Computed values

At the PET-MAD-S 1.6 (machine-learned potential) level, V2Al5 in #127 (biaxial ε∥ = -0.5%, (001) plane) shows an energy relative to the unstrained structure of 0.797 meV/atom and a mean in-plane stress σ∥ (positive = tensile) of -1.637 GPa.
At the SevenNet-l3i5 (machine-learned potential) level, BiRuFe2O6 in #146 shows a B0 of 137 GPa.
At the PET-OMat-S (machine-learned potential) level, TlGaBi2 in #123 shows an atomic volume of 29.6 Å^3/atom.
At the DFT-PBEsol level, CsCl-type cesium iodide in #221 shows an atomic volume of 45.7 Å^3/atom. As measured, it has a volume of 47.62 Å³/atom (diffraction).
At the DFT-PBE level, La3FeAl2O9 in #123 (uniaxial ε_[001] = +3%, ε⊥ = 0) shows a magnetic moment of 0.23 Bohr magnetons per atom.
According to DFT (LDA), FeCoPd2B4 in #6 has an electronic DOS in a window of about ±0.2 eV centered on the Fermi energy of 0.300 states/eV per atom.
According to SevenNet-0 (machine-learned potential), ordered K3OBr0.5I0.5 in #123 has an atomic volume of 30.2 Å^3/atom.
At the MACE-MPA-0 (machine-learned potential) level, CsH2AsO4 in P21/m (+0.5% uniaxial strain along [100]) shows an energy relative to the unstrained structure of 0.077 meV/atom and a σ (uniaxial, tension positive) of 0.296 GPa.
According to DFT-PBEsol, 27R-silicon carbide (+1% uniaxial deformation along [1-100]) has a unit-cell parameter a of 3.102 Å, a lattice parameter c of 67.98 Å, a density ρ of 3.194 g cm⁻³, an average nearest-neighbor distance of 1.889 Å, a smallest first-neighbour distance of carbon of 1.888 Å and a maximum first-shell bond length around carbon of 1.897 Å. Experiment gives unstrained SiC (27R, R3m) a = 3.08, c = 68 Å and a density of 3.21 g/cm³.
According to r²SCAN+D3(BJ), HgCd2S2Se in #156 has a calculated Eg^dir of 0.622 eV.
At the DFT-PBE level, Sn2ScTaO6 in #38 shows an atomic volume of 14.3 Å^3/atom.
According to PET-OMat-S (machine-learned potential), Ru2IrNi in #187 has a ΔHf of 0.08 eV per atom.